DFT results

PdAg (space group P-6m2) / r²SCAN / crystal density 11.13 g/cm3 / ⟨d$_{NN}$⟩ 2.816 Å / length of lattice vector a 2.816 Å / cell parameter along the c axis 4.653 Å / minimum distance from Pd to any other atom 2.816 Å
RbTaAs$_{2}$ (space group I-42d) / HSE / crystal density 4.782 g/cm3 / ⟨d$_{NN}$⟩ 2.725 Å / length of lattice vector a 7.315 Å / cell parameter along the c axis 10.80 Å / mean distance between the rubidium site and the 4 closest atoms 3.594 Å
Lu$_{4}$O (space group Pm-3m) / r²SCAN / crystal density 10.74 g/cm3 / ⟨d$_{NN}$⟩ 2.600 Å / length of lattice vector a 4.802 Å / average distance from the Lu site to its first coordination shell 3.064 Å
CsInF$_{3}$ (space group Fm-3m) / GGA-PBEsol / crystal density 4.971 g/cm3 / ⟨d$_{NN}$⟩ 2.387 Å / length of lattice vector a 9.338 Å / average distance from the F site to its first coordination shell 2.096 Å
SrPdCu$_{4}$ (space group P-6m2) / r²SCAN / crystal density 7.660 g/cm3 / ⟨d$_{NN}$⟩ 2.614 Å / length of lattice vector a 5.226 Å / cell parameter along the c axis 4.108 Å / average distance from the Cu site to its first coordination shell 2.569 Å
KRb2CuO2 (space group I4/mmm) / r²SCAN / crystal density 3.573 g/cm3 / ⟨d$_{NN}$⟩ 2.279 Å / length of lattice vector a 5.721 Å / cell parameter along the c axis 8.678 Å / mean distance between the rubidium site and the 4 closest atoms 2.887 Å
SnCdZnO$_{3}$ (space group P-3m1) / r²SCAN / crystal density 7.414 g/cm3 / ⟨d$_{NN}$⟩ 2.295 Å / length of lattice vector a 3.269 Å / cell parameter along the c axis 16.67 Å / mean distance between the tin site and the 6 closest atoms 2.509 Å
YPd$_{2}$Ga (space group Fm-3m) / r²SCAN / crystal density 8.662 g/cm3 / ⟨d$_{NN}$⟩ 2.849 Å / length of lattice vector a 6.580 Å / mean distance between the gallium site and the 8 closest atoms 2.849 Å
GeC2N4 (space group Pn-3m) / HSE / crystal density 1.579 g/cm3 / ⟨d$_{NN}$⟩ 1.278 Å / length of lattice vector a 6.848 Å / mean distance between the germanium site and the 4 closest atoms 1.769 Å
Rh$_{2}$CuAl (space group P4/mmm) / r²SCAN / crystal density 9.519 g/cm3 / ⟨d$_{NN}$⟩ 2.561 Å / length of lattice vector a 4.178 Å / cell parameter along the c axis 2.961 Å / mean distance between the rhodium site and the 12 closest atoms 2.692 Å
BeHgMgTe3 (space group Imm2) / HSE / crystal density 5.669 g/cm3 / ⟨d$_{NN}$⟩ 2.647 Å / length of lattice vector a 4.331 Å / b-axis lattice constant 4.361 Å / cell parameter along the c axis 19.13 Å / mean distance between the magnesium site and the 4 closest atoms 2.771 Å
TaPdGe$_{2}$ (space group P4/nmm) / r²SCAN / crystal density 11.21 g/cm3 / ⟨d$_{NN}$⟩ 2.634 Å / length of lattice vector a 3.761 Å / cell parameter along the c axis 9.065 Å / mean distance between the palladium site and the 8 closest atoms 2.611 Å
Zr$_{2}$AuGa (space group I4/mmm) / GGA-PBEsol / crystal density 10.04 g/cm3 / ⟨d$_{NN}$⟩ 2.948 Å / length of lattice vector a 4.278 Å / cell parameter along the c axis 8.112 Å / mean distance between the gallium site and the 12 closest atoms 2.974 Å
K$_{2}$TlAsF$_{6}$ (space group R3) / r²SCAN / crystal density 4.203 g/cm3 / ⟨d$_{NN}$⟩ 2.216 Å / length of lattice vector a 6.635 Å / average distance from the F site to its first coordination shell 2.095 Å
Hf$_{2}$ZrTe$_{3}$S$_{2}$Se (space group Cm) / r2SCAN+D3(BJ) / crystal density 6.438 g/cm3 / ⟨d$_{NN}$⟩ 2.663 Å / length of lattice vector a 14.46 Å / b-axis lattice constant 3.824 Å / cell parameter along the c axis 9.667 Å / conventional-cell β 110.0 °
Cs$_{2}$Ca$_{2}$SbBi (space group P4mm) / r²SCAN / crystal density 4.197 g/cm3 / ⟨d$_{NN}$⟩ 3.461 Å / length of lattice vector a 5.484 Å / cell parameter along the c axis 8.903 Å / average distance from the Cs site to its first coordination shell 3.994 Å
ordered Al$_{0.5}$In$_{0.5}$AgO$_{2}$ (space group P-3m1) / r²SCAN / crystal density 6.825 g/cm3 / ⟨d$_{NN}$⟩ 2.058 Å / length of lattice vector a 3.071 Å / cell parameter along the c axis 12.56 Å / mean distance between the aluminum site and the 6 closest atoms 1.991 Å
BaNi$_{2}$Ge$_{2}$O$_{7}$ (space group I4/mmm) / r²SCAN (remark: not the ground state) / crystal density 6.610 g/cm3 / ⟨d$_{NN}$⟩ 2.006 Å / length of lattice vector a 3.994 Å / cell parameter along the c axis 16.12 Å / mean distance between the germanium site and the 6 closest atoms 1.950 Å
Zr4AgZn3 (space group P4/mmm) / r²SCAN / crystal density 7.393 g/cm3 / ⟨d$_{NN}$⟩ 2.882 Å / length of lattice vector a 3.295 Å / cell parameter along the c axis 13.84 Å / mean distance between the silver site and the 8 closest atoms 2.988 Å
Ag$_{2}$Zr$_{2}$Zn (space group I4/mmm) / r²SCAN / crystal density 8.239 g/cm3 / ⟨d$_{NN}$⟩ 2.878 Å / length of lattice vector a 3.050 Å / cell parameter along the c axis 20.08 Å / mean distance between the silver site and the 12 closest atoms 2.995 Å
HfReSi (space group P-62m) / r²SCAN / crystal density 13.89 g/cm3 / ⟨d$_{NN}$⟩ 2.574 Å / length of lattice vector a 6.935 Å / cell parameter along the c axis 3.383 Å / mean distance between the hafnium site and the 11 closest atoms 2.849 Å [experiment: a = 6.924, c = 3.389 Å (X-ray powder diffraction)]
BaSrCuZn (space group R3m) / r²SCAN / crystal density 4.159 g/cm3 / ⟨d$_{NN}$⟩ 2.942 Å / length of lattice vector a 4.461 Å / cell parameter along the c axis 24.60 Å / mean distance between the copper site and the 3 closest atoms 2.576 Å
TlKF$_{2}$ (space group R-3m) / HSE / crystal density 5.578 g/cm3 / ⟨d$_{NN}$⟩ 2.729 Å / length of lattice vector a 3.872 Å / cell parameter along the c axis 19.36 Å / mean distance between the thallium site and the 6 closest atoms 2.816 Å
MgCa$_{2}$F$_{6}$ (space group P-31m) / r²SCAN / crystal density 3.007 g/cm3 / ⟨d$_{NN}$⟩ 2.083 Å / length of lattice vector a 5.623 Å / cell parameter along the c axis 4.406 Å / mean distance between the calcium site and the 6 closest atoms 2.255 Å